Task: estimate the PBEsol result for tetragonal YAlO$_3$ (I4/mcm).
Answer: formation energy per atom -3.43 eV atom⁻¹
In the lab, YAlO3 (perovskite, Pnma) shows a formation enthalpy of -3.7589 eV/atom (298 K).

Q: What does PBEsol give for monoclinic Cr$_3$RuAs$_4$ (P2/m)?
A: The formation energy per atom is -0.14 eV atom⁻¹.

Task: estimate the PBE result for tetragonal ordered KTa$_{0.5}$Nb$_{0.5}$O$_3$ (P4/mmm).
Answer: formation energy per atom -2.61 eV atom⁻¹

Task: estimate the r2SCAN result for trigonal SrZn$_2$Sb$_2$ (P-3m1).
Answer: formation energy per atom -0.60 eV atom⁻¹

Task: estimate the MACE-MPA-0 (machine-learned potential) result for Be3MnCoZn3 (P-4m2).
Answer: formation energy per atom -0.02 eV atom⁻¹

Q: What does LDA give for trigonal TaWS$_2$Se$_2$ (P3m1) (remark: doubtful: it includes the strain energy of another functional's geometry)?
A: The formation energy per atom is -0.91 eV atom⁻¹.

Task: estimate the PBEsol result for SrCaO2 (Pnma).
Answer: formation energy per atom -2.84 eV atom⁻¹

Task: estimate the TPSS result for CoCu (Fd-3m) (remark: doubtful: it includes the strain energy of another functional's geometry).
Answer: formation energy per atom 0.13 eV atom⁻¹

Task: estimate the PBEsol result for monoclinic Pd$_3$Pt$_2$NiSi$_3$ (Pm).
Answer: formation energy per atom -0.73 eV atom⁻¹

Task: estimate the AM05 result for hexagonal Zr$_3$Co$_3$GeSi$_2$ (P-6).
Answer: formation energy per atom -0.84 eV atom⁻¹

Task: estimate the PBE result for HfNbO₄ (#7).
Answer: formation energy per atom -3.00 eV atom⁻¹

Task: estimate the revPBE result for monoclinic ordered GaP$_{0.2}$As$_{0.6}$Sb$_{0.2}$ (Cm) (remark: doubtful: it includes the strain energy of another functional's geometry).
Answer: formation energy per atom -0.29 eV atom⁻¹

Q: What does MACE-MPA-0 (machine-learned potential) give for trigonal V$_3$Co$_2$NiSi$_3$ (P3m1)?
A: The formation energy per atom is -0.24 eV atom⁻¹.

Q: What does MACE-MPA-0 (machine-learned potential) give for hexagonal TiReS$_4$ (P-6m2) (remark: doubtful: it includes the strain energy of another functional's geometry)?
A: The formation energy per atom is -0.70 eV atom⁻¹.

Q: What does PBEsol give for tetragonal NbCo$_2$Al (P4/mmm)?
A: The formation energy per atom is -0.38 eV atom⁻¹.

Task: estimate the revPBE result for trigonal Ge$_2$InGaTe$_5$ (P3m1) (remark: doubtful: it includes the strain energy of another functional's geometry).
Answer: formation energy per atom -0.13 eV atom⁻¹

Task: estimate the MACE-MPA-0 (machine-learned potential) result for tetragonal ScHf$_3$Al$_{12}$ (P4mm).
Answer: formation energy per atom -0.39 eV atom⁻¹

Q: What does MACE-MPA-0 (machine-learned potential) give for GeSi3O8 (C2)?
A: The formation energy per atom is -2.68 eV atom⁻¹.

Task: estimate the PET-OMat-S+D3(BJ) (machine-learned potential) result for tetragonal Li$_3$BN$_2$ (I4$_1$/amd).
Answer: formation energy per atom -0.99 eV atom⁻¹
When Li3BN2 (P42/mnm) is measured, the formation enthalpy is -534 kJ/mol (give or take 0.029).

Task: estimate the PBEsol result for MgTc4O8 (R-3m).
Answer: formation energy per atom -1.53 eV atom⁻¹

Task: estimate the PET-OMat-S (machine-learned potential) result for SiSe2 (Ibam) (remark: doubtful: it includes the strain energy of another functional's geometry).
Answer: formation energy per atom -0.41 eV atom⁻¹
Measurements on it find a formation enthalpy of -180 kJ/mol (298 K, thermochemical tables).

Task: estimate the PBEsol result for cubic NbNiSi (F-43m).
Answer: formation energy per atom -0.43 eV atom⁻¹

Task: estimate the PBEsol result for Lu2O3 (R-3c) (remark: doubtful: it includes the strain energy of another functional's geometry).
Answer: formation energy per atom -3.60 eV atom⁻¹
In the lab, Lu2O3 (cubic, Ia-3) shows a formation enthalpy of -1878.2 kJ/mol (298 K).

Q: What does revPBE give for Sc2CS (P3m1) (remark: doubtful: it includes the strain energy of another functional's geometry)?
A: The formation energy per atom is -0.89 eV atom⁻¹.

Task: estimate the PBEsol result for stannite-type Cu$_2$HgGeS$_4$.
Answer: formation energy per atom -0.34 eV atom⁻¹

Q: What does LDA give for rhombohedral Al$_2$Ga$_3$N$_3$As$_2$ (R3m)?
A: The formation energy per atom is -0.32 eV atom⁻¹.

Q: What does PBE+rVV10L give for trigonal Ti$_2$TaMoCo$_8$ (P3m1) (remark: doubtful: it includes the strain energy of another functional's geometry)?
A: The formation energy per atom is -0.20 eV atom⁻¹.

Q: What does r2SCAN+rVV10 give for B2NSb (P-6m2)?
A: The formation energy per atom is 1.61 eV atom⁻¹.

Q: What does PBEsol give for tetragonal AlSiGeNbO$_8$ (I-4m2)?
A: The formation energy per atom is -2.47 eV atom⁻¹.

Q: What does PBEsol give for KLaZr2O6 (P4/mmm)?
A: The formation energy per atom is -3.30 eV atom⁻¹.

Task: estimate the PBE result for orthorhombic SnPb$_3$SSe$_2$Te (Fmm2) (remark: doubtful: it includes the strain energy of another functional's geometry).
Answer: formation energy per atom -0.45 eV atom⁻¹

Task: estimate the PBEsol result for Co2Ni3Cu2 (Cm).
Answer: formation energy per atom 0.05 eV atom⁻¹